First-principles data

optPBE-vdW predicts that Cu2In2SO3 (Cm) has a volume of 16 Å³ per atom.
DFT-r2SCAN predicts that hexagonal ScLu3B8 (No. 191) (biaxial ε_∥ = +2%, (11-20) plane) has a volume of 11 Å³ per atom.
DFT-HSE06 predicts that rhombohedral Hg3BeTeS3 (No. 160) ([1-100] axis strained uniaxially by -0.8%) has a volume of 25 Å³ per atom.
DFT-HSE06 gives tetragonal K2N3Br (No. 127) a volume of 22 Å³ per atom.
Measurements on Au2Nb (P6/mmm) find a volume of 16.69 Å³/atom (diffraction). MACE-MPA-0 (machine-learned potential) gives tetragonal Au2Nb (No. 139) a volume of 18 Å³ per atom.
DFT-PBEsol gives cubic RuNbP (No. 216) a volume of 16 Å³ per atom.
DFT (LDA) gives orthorhombic ordered CaSe0.25Te0.75 (No. 65) a volume of 28 Å³ per atom.
When ZrN (Fm-3m) is measured, the volume is 11.99 Å³/atom (diffraction). DFT-PBEsol predicts that rhombohedral ZrN (No. 160) has a volume of 12 Å³ per atom.
r²SCAN+D3(BJ)-ATM predicts that ZnTeO4 (P2/c) (at 12 GPa) has a volume of 10 Å³ per atom.
DFT-PBEsol predicts that tetragonal PbSiGe6 (No. 82) has a volume of 24 Å³ per atom.
PET-OMat-S (machine-learned potential) gives orthorhombic SnZn2La2 (No. 71) a volume of 26 Å³ per atom.
DFT-PBEsol predicts that Ca2Co3Au (R-3m) (-2% biaxial strain in the (10-10) plane) has a volume of 16 Å³ per atom.
PET-OMAD-S (machine-learned potential) gives tetragonal AlAgSiSe4 (No. 82) ([001] axis strained uniaxially by -1%) a volume of 24 Å³ per atom.
As measured, unstrained BeO (P63mc) has a volume of 6.90 Å³/atom (diffraction). DFT (LDA) predicts that α-BeO (biaxial ε_∥ = -1.5%, (11-20) plane) has a volume of 7 Å³ per atom.
DFT-r2SCAN predicts that cubic GaLa3O (No. 221) has a volume of 25 Å³ per atom.
Experimentally, Mg2GeO4 (Fd-3m) has a volume of 10.01 Å³/atom (diffraction). SevenNet-0+D3(BJ) (machine-learned potential) gives cubic Mg2GeO4 (No. 227) a volume of 10 Å³ per atom.
DFT-HSE06 gives tetragonal Al3Pt2Rh (No. 123) a volume of 14 Å³ per atom.
SevenNet-0 (machine-learned potential) predicts that Fe2CoPt6Ni3 (C2/m) has a volume of 14 Å³ per atom.
optB88-vdW gives tetragonal InAg2Cu (No. 139) a volume of 18 Å³ per atom.
BEEF-vdW predicts that monoclinic NbHfCa2N4 (No. 10) has a volume of 13 Å³ per atom.
DFT-PBEsol predicts that tetragonal AgPdY2 (No. 123) has a volume of 22 Å³ per atom.
DFT-r2SCAN gives orthorhombic Ni4CoFeTa2 (No. 65) a volume of 12 Å³ per atom.
DFT-r2SCAN predicts that tetragonal CaCu2GeSe4 (No. 121) has a volume of 24 Å³ per atom.
DFT-r2SCAN predicts that orthorhombic PbSi7C2Ge6 (No. 44) has a volume of 19 Å³ per atom.